First-principles data

rhombohedral NaBiTeSe (No. 160), pair: Bi Na by PET-MAD, in a cluster expansion on structures that the potential relaxed and DFT didn't => disordering temperature T_dis (MLIP-CE) 950 K, temperature for complete loss of chemical long-range order from an MLIP cluster expansion (CE) 970 K, antisite concentration at 1000 K from a cluster expansion fitted to a machine-learned potential 50 %, ordering energy ΔE_ord (CE trained on ML potential energies) 30 meV per atom
LaWB4 (P6/mmm), (10-12) surface by r²SCAN => surface formation energy 1.50 J m-2
monoclinic Hg2GeTe4 (No. 7) by QSGW => calculated band gap 1.07 eV [measured: Hg2GeTe4 (I-4): band gap = 0.4 eV (polycrystal, Goldsmid-Sharp estimate from the measured Seebeck maximum)]
tetragonal IrSi2 (No. 123) by r²SCAN+rVV10 => volumetric mass density 9.20 g cm⁻³, crystal binding energy relative to isolated atoms 5.89 eV atom⁻¹, D(EF) 0.391 per eV per atom
hexagonal CdBr (No. 194), temperature: 600, bands: hse06, carriers: holes, doping: 19 by r²SCAN's bands fitted to HSE06's (with spin-orbit coupling) => energy gap Eg of the band structure used, at the HSE06+SOC level 2.30 eV
(SF3)(BF4) (P213), no spin by r²SCAN+rVV10 => ΔEf -2.39 eV atom⁻¹ [measured: (SF3)(BF4) (phase not stated): formation enthalpy = -2025 kJ/mol (298 K)]
VRuB4 (Pmmn) by r²SCAN => ΔEf -0.41 eV atom⁻¹
Sc3O4 (Fd-3m) by r²SCAN => incompressibility 171 GPa
orthorhombic ZnGeN2 by HSE06 with spin-orbit coupling where it matters, at 300 K => n-type DOS effective mass md* at the HSE06 level 0.22 mₑ
Al2B5 (C2/m) by r²SCAN, harmonic => lowest zone-centre optical mode frequency calculated with r2SCAN (negative if imaginary) 236 cm⁻¹, ω_max(Γ) (r2SCAN, no LO-TO splitting) 947 cm⁻¹, DFT (r2SCAN) frequency of the lowest-lying period-doubling lattice mode (imaginary taken as negative) 168 cm⁻¹, softest unstable phonon frequency calculated with the r2SCAN functional (negative, or 0 if there is none) 0 cm⁻¹, highest r2SCAN phonon frequency 979 cm⁻¹, average phonon frequency (r2SCAN) 540 cm⁻¹
defect chalcopyrite HgIn2Te4 by r²SCAN+rVV10 => calculated Kane energy EP of the lowest direct interband transition 7.02 eV, calculated absorption onset relative to the band gap 0.11 eV
orthorhombic ordered Hg0.25Zn0.75Te (No. 31) by DD-r²SCANH with spin-orbit coupling => smallest vertical gap relative to the band gap Eg, both from DD-r2SCANH 0.00 eV
orthorhombic Ti5Cu4B8 (No. 71) by r²SCAN, quasi-harmonic to first order => Grüneisen γ (300 K, r²SCAN) 1.57, r2SCAN thermal pressure coefficient at 300 K 4.66 MPa/K
rhombohedral Mg3AsP (No. 148) by HSE06+D3 => calculated direct gap Eg^dir 1.44 eV, volumetric mass density 2.92 g cm⁻³
BeHfTe (Cmcm) by r²SCAN+rVV10 => modulus of rigidity 39 GPa, Young modulus 95 GPa
orthorhombic ZnSnO2F2 (No. 51) by r²SCAN => ΔEf -2.21 eV atom⁻¹
romarchite (SnO), temperature: 300 by r²SCAN+rVV10 => four-phonon (4ph) share of scattering among the phonons responsible for heat transport at 300 K from the Peierls–Boltzmann equation in r2SCAN 6.1 %, phonon mean-free-path at a normalised accumulated thermal conductivity of 0.5 at 300 K (Peierls–Boltzmann equation, r²SCAN) 31.3 nm
ZnAu2GeS4 (P-4) by HSE06 => calculated direct gap Eg^dir 3.50 eV
cubic SrY3Te4 (No. 221) by r²SCAN, from the optical spectrum => ħω_p (Drude) 4.86 eV
orthorhombic ordered Ga0.5Al0.5N (No. 26), temperature: 300, bands: hse06, carriers: holes, doping: 19 by strained cells' levels (r²SCAN, without spin-orbit coupling) => deformation potential E_def of the valence band 3.3 eV
Cd2In6Sn2AsP9 (P2), (10-3) surface by r²SCAN+rVV10 => surface formation energy 0.85 J m-2
trigonal Sc3Zr4Tc16Zn (No. 156) by r²SCAN => calculated band gap 0.00 eV
orthorhombic ReIr (No. 51) by r²SCAN => ΔEf -0.32 eV atom⁻¹
monoclinic Cu2MnTi2O8 (No. 12) by r²SCAN+U => ΔEf -2.15 eV atom⁻¹